First-principles data

DFT-LDA gives trigonal Ge₂Y₂O₅ (P-3m1, trigonal) a cell volume per atom of 14.1 Å³ per atom.
As measured, CdS (F-43m) has a highest zone-centre phonon of 246 cm⁻¹ (film, 4.1 nm, 100 K, in situ resonant Raman). PET-OMat-S (machine-learned potential) gives wurtzite CdS (remark: without LO-TO splitting) a top zone-centre optical mode of 281 1/cm.
r2SCAN+rVV10 predicts that monoclinic Sb₄SeTe₅ (Cm, monoclinic) has a cell volume per atom of 32.6 Å³ per atom.
DFT (PBE) predicts that trigonal ScAlP₂ (P3m1, trigonal) has a cell length a of 4.031 Å, a c lattice constant of 6.677 Å, a crystal density of 2.366 g/cc, a mean distance to the closest neighbouring atom of 2.430 Å, a distance from scandium to the closest atom in its first coordination shell of 2.511 Å and a distance from Sc to its farthest first-shell neighbor of 2.614 Å.